DFT results

cubic double perovskite Ba2ScTaO6 was studied in HSE06+D3, where its volume equals 13.6 Å³/atom.

Within r2SCAN+rVV10, Ba2NI [R-3m] is found to have a volume of 31.3 Å³/atom.

In experiments on CuAlCl4 (Pna21), the volume is 25.06 Å³/atom (293 K, diffraction). α-CuAlCl4 was studied in rev-vdW-DF2, where its volume equals 23.8 Å³/atom.

LiMgGa [P63/mmc] was studied in DFT (r2SCAN), where its volume equals 17.5 Å³/atom.

In the lab, PbBi2S4 (Pnma) shows a volume of 24.86 Å³/atom (diffraction). Within DFT (r2SCAN), PbBi2S4 [R-3m] is found to have a volume of 27.1 Å³/atom.

Within DFT (r2SCAN), LiRuIr2Zn2 [Amm2] (spin polarization neglected) is found to have a volume of 13.5 Å³/atom.

As measured, Ga2S3 (Cc) has a volume of 21.34 Å³/atom (294 K, diffraction). Ga2S3 [Pmmn] was studied in r2SCAN+rVV10, where its volume equals 22.4 Å³/atom.

Within r2SCAN+rVV10, La4Y2B2N7 [C2/m] is found to have a volume of 14.8 Å³/atom.

Measurements on TlInSe2 (I4/mcm) find a volume of 27.77 Å³/atom (diffraction). TlInSe2 [P63/mmc] was studied in DFT (r2SCAN), where its volume equals 27.2 Å³/atom.

In the lab, KInS2 (C2/c) shows a volume of 27.91 Å³/atom (diffraction). TlSe-type KInS2 was studied in r2SCAN+rVV10, where its volume equals 24.8 Å³/atom.

Within r2SCAN+rVV10, CsIF2 [C2/m] is found to have a volume of 27.3 Å³/atom.

Within DFT (r2SCAN), Zr2Ru3Si [R-3m] is found to have a volume of 16.0 Å³/atom.

ZnAl [P4/mmm] was studied in DFT (r2SCAN), where its volume equals 15.3 Å³/atom.

NiAs-type BeTe [P63/mmc] was studied in r2SCAN+rVV10, where its volume equals 19.2 Å³/atom.

Within r2SCAN+rVV10, KGeAs [P63mc] is found to have a volume of 26.8 Å³/atom.

When FeN (F-43m) is measured, the volume is 9.99 Å³/atom (diffraction). FeN [F-43m] was studied in hybrid DFT (HSE06), where its volume equals 11.3 Å³/atom.

Within DFT (r2SCAN), Mg4ScO4N [Pmmn] is found to have a volume of 9.8 Å³/atom.

ScNbB3 [Cmcm] was studied in DFT (r2SCAN), where its volume equals 10.5 Å³/atom.

NaLiWO4 [Cmcm] was studied in DFT (r2SCAN), where its volume equals 13.6 Å³/atom.

Li5Sb [P6/mmm] was studied in DFT (r2SCAN), where its volume equals 17.6 Å³/atom.

MgHf [P4/nmm] was studied in DFT (r2SCAN), where its volume equals 22.5 Å³/atom.

LiHgBS3 [Cc] was studied in r2SCAN+rVV10, where its volume equals 20.3 Å³/atom.

Within r2SCAN+rVV10, InSb(P2O7)2 [Pna21] is found to have a volume of 12.6 Å³/atom.

In the lab, Sb2TeSe2 (R3m) shows a volume of 28.79 Å³/atom (diffraction). Sb2TeSe2 [R3m] was studied in optB86b-vdW, where its volume equals 28.7 Å³/atom.